Simulation summary

DFT-PBEsol predicts that a neutral yttrium vacancy (V_{Y}) in Fe4HfY in F-43m, cubic (24-site supercell) has an average outward movement of the atoms coordinating the defect site of -0.082 Å and a largest displacement of a host atom of 0.328 Å. DFT-PBE gives substitutional chromium on the iron site (Cr_{Fe}) in Fe2MnO4 in I41/amd, tetragonal (1 out of 8) a total spin magnetic moment of the cell of 14 μ_B and a maximum local spin moment of 3.786 μ_B. MACE-MPA-0 (machine-learned potential) gives AlAs in Cmc21, orthorhombic a V/N of 24 Å3/atom. In the lab, AlAs (F-43m) shows a volume of 22.67 Å³/atom (diffraction). PW91 predicts that the (10-10) surface plane of NiAs-type BiRh (14.5 Å thick film) has an electron work function of 4.3 eV. r2SCAN+D4 predicts that a sheet of 4H-GaSe (2L) has an electron affinity χ of 3.8 eV. In experiments on GaSe (phase not stated), the electron affinity is 3.35 eV. DFT (LDA) predicts that AsH5O10P2 in P-1, triclinic has a formation energy from the elements of -1.8 eV per atom. PET-MAD-S 1.6 (machine-learned potential) predicts that GeSi14Sn in Amm2, orthorhombic has a V/N of 21 Å3/atom. DFT-PBEsol predicts that Ba2GeO6Re in P-3m1, trigonal (remark: doubtful) has an average nearest-neighbor distance ⟨dNN⟩ of 2.128 Å. PBE+D3(BJ) gives neutral fluorine in an interstitial position (F_{i}) in PtSSe in P3m1, trigonal (24-site supercell) a computed energy separation between the highest filled and lowest empty states of 0.000 eV. DFT (LDA) predicts that a sheet of ClOV has a N(E) within ~0.4 eV of EF of 0.775 states/eV per atom, a spin polarisation of the electronic states near the Fermi level of 95.12 % and a maximum local spin moment of 1.852 μ_B. MS2 gives Ag2AlGaTe4 in I-4 (remark: doubtful: it includes the strain energy of another functional's geometry) an alloy formation enthalpy from the I-42d parent compounds AgAlTe2 and AgGaTe2 of 0.966 meV/atom. DFT-r2SCAN gives the (0001) surface of alpha-quartz BeF2 in P3121 (10.6 Å film) a surface energy γ of 1.0 J m⁻². DFT (LDA) gives a (110) film of FeRh (thickness of about 10 Å, with substitution of the outermost Fe by Al) an electron work function of 4.9 eV. DFT-PBEsol predicts that As3Ga2In in R3, rhombohedral has a unit cell dimension a of 7.087 Å and a unit-cell edge length c of 20.24 Å. DFT-PBE predicts that the (001) surface plane of FeSi-type GeRu (9.8 Å thick film) has an electron work function of 4.6 eV. DFT-PBEsol gives Al substituting for Si (site 2 of 2) in HfZrSi2O8 in I-4m2 (1 in 6) an energy of substitution of 3.0 eV. r2SCAN+D3(BJ) gives HfPt2S2Se3Te in Cm, monoclinic an alloy formation enthalpy from the Cm parent compounds HfPt2Se5Te and HfPt2S5Te of -6.443 meV/atom. DFT-PBEsol predicts that substitutional tin on the indium site (Sn_{In}) in corundum-type In2O3 in R-3c, rhombohedral (doped with 25% tin) has a computed largest Eg near the Fermi energy of 0.611 eV and a computed energy separation between the highest filled and lowest empty states of 0.000 eV. Experiment gives undoped In2O3 (corundum (α), R-3c) an optical gap of 3.7 eV. WC gives the (0001) surface plane of Co2Mn in P-3m1, trigonal (11.9 Å thick film) (remark: doubtful) a computed VBM–CBM gap of 0.0 eV. DFT-HSE06 predicts that MnSO4 in Cmcm has a computed VBM–CBM gap of 5.0 eV. DFT-PBEsol predicts that the (10-10) surface plane of LaO3Y in R32, rhombohedral (6.9 Å thick film) has a computed direct band gap of 2.826 eV. DFT-PBEsol gives the (110) surface plane of sphalerite-type CdTe (9.2 Å thick film) a surface energy γ of 0.3 J m⁻². DFT-PBEsol gives S2TiZr in P4mm, tetragonal (remark: without LO-TO splitting) a highest-frequency Γ mode without LO–TO splitting of 356 cm^-1. DFT-PBEsol predicts that BiIn in P4/nmm, tetragonal has a unit cell dimension a of 4.897 Å, a unit-cell edge length c of 4.871 Å, a ρ of 9.207 g/cm3, an average nearest-neighbor distance ⟨dNN⟩ of 3.131 Å and a min. internuclear distance of 3.131 Å. In the lab, it shows a = 5.015 Å (tetragonal PbO (B10) type, X-ray diffraction). DFT-PBEsol gives the (11-20) surface plane of AsMnO3 in R3m, rhombohedral (10.9 Å thick film) a surface energy γ of 0.6 J m⁻². DFT-PBE gives the (11-20) surface plane of C2SiSn in P3m1, trigonal (5.0 Å thick film) an average nearest-neighbor distance ⟨dNN⟩ of 1.919 Å, a slab thickness between the outermost nuclei of 3.884 Å and a min. internuclear distance of 1.683 Å. DFT-PBE gives CdMgO4Zn2 in Pm, monoclinic a bulk elastic modulus of 114 GPa. DFT (LDA) gives the (11-20) surface plane of CuPt-ordered GaInSb2 (4.4 Å thick film) an average nearest-neighbor distance ⟨dNN⟩ of 2.633 Å, a slab thickness between the outermost nuclei of 3.010 Å and a min. internuclear distance of 2.581 Å. DFT-PBE gives the (010) surface plane of Mg5S3Se2 in Cm, monoclinic (8.2 Å thick film) a computed direct band gap of 3.038 eV. DFT (LDA) gives the (110) surface plane of body-centered cubic Nb (11.7 Å thick film) (remark: doubtful: it includes the strain energy of another functional's geometry) a surface energy γ of 2.4 J m⁻². In the lab, Nb (Im-3m) shows a mean surface energy of 2.1 J/m² (high temperature, printed temperature unit doubtful). DFT-r2SCAN predicts that a neutral nitrogen vacancy (V_{N}) (site 1 of 4) in N8Nb7Ti in Pmm2, orthorhombic (vs. pure elements, 32 atoms/cell) has an E_form of 3.2 eV. DFT-PBE predicts that wurtzite InSb in P63mc, hexagonal has a formation energy from the elements of -0.1 eV per atom. In the lab, InSb (F-43m) shows a formation enthalpy of -30.5 kJ/mol.